First-principles data

## ordered In0.875Al0.125As in F-43m
DFT-r2SCAN results
remark: without LO-TO splitting
highest phonon wavenumber at q = 0 (without LO–TO splitting): 315 1/cm

## FrPtF6 in R-3m
HSE03 results
remark: doubtful: the cell isn't fully relaxed; without LO-TO splitting
highest phonon wavenumber at q = 0 (without LO–TO splitting): 653 1/cm

## AgZr3 in I4/mmm
HISS results
remark: without LO-TO splitting
highest phonon wavenumber at q = 0 (without LO–TO splitting): 193 1/cm

## ordered PbS0.8Te0.2 in I-4m2
SevenNet-0 (machine-learned potential) results
remark: without LO-TO splitting
highest phonon wavenumber at q = 0 (without LO–TO splitting): 182 1/cm

## ScZr3O in Pm-3m
DFT-PBEsol results
remark: without LO-TO splitting
highest phonon wavenumber at q = 0 (without LO–TO splitting): 471 1/cm

## Zn3Te2Se in Immm
DFT-HSE06 results
remark: without LO-TO splitting
highest phonon wavenumber at q = 0 (without LO–TO splitting): 139 1/cm

## Ca2AsPS6 in R3, under biaxial strain of +1% in the (0001) plane, other dimensions fixed
HSE06+D3 results
remark: without LO-TO splitting
highest phonon wavenumber at q = 0 (without LO–TO splitting): 582 1/cm

## TaNbPt2 in C2/m
PET-MAD-S 1.6 (machine-learned potential) results
remark: without LO-TO splitting
highest phonon wavenumber at q = 0 (without LO–TO splitting): 253 1/cm

## KAlS2 in R-3m
DFT-PBEsol results
remark: without LO-TO splitting
highest phonon wavenumber at q = 0 (without LO–TO splitting): 422 1/cm

## TiRuCu2 in P4/mmm
DFT-HSE06 results
remark: without LO-TO splitting
highest phonon wavenumber at q = 0 (without LO–TO splitting): 251 1/cm

## zinc-blende SiGe in F-43m, +3.6% biaxial strain in the (111) plane
DFT-PBEsol results
remark: without LO-TO splitting
highest phonon wavenumber at q = 0 (without LO–TO splitting): 391 1/cm
experiment: Si0.5Ge0.5 (diamond-type random alloy, Fd-3m): highest zone-centre phonon 490 cm⁻¹ (film, 300 K, Raman scattering)

## HfPd5 in Cmmm, on the lattice of VPd5
SevenNet-l3i5 (machine-learned potential) results
remark: without LO-TO splitting
highest phonon wavenumber at q = 0 (without LO–TO splitting): 219 1/cm

## PbCdSn2Te4 in P2/m, -1.6% uniaxial strain along [001]
BEEF-vdW results
remark: without LO-TO splitting
highest phonon wavenumber at q = 0 (without LO–TO splitting): 109 1/cm

## BaZn2Al in R-3m
DFT-PBEsol results
remark: without LO-TO splitting
highest phonon wavenumber at q = 0 (without LO–TO splitting): 286 1/cm

## CoSn2 in Fm-3m, -0.5% biaxial strain in the (001) plane
DFT-PBEsol results
remark: without LO-TO splitting
highest phonon wavenumber at q = 0 (without LO–TO splitting): 188 1/cm

## Sc3InGa2N6 in Pmmm
PET-MAD-S 1.6 (machine-learned potential) results
remark: without LO-TO splitting
highest phonon wavenumber at q = 0 (without LO–TO splitting): 684 1/cm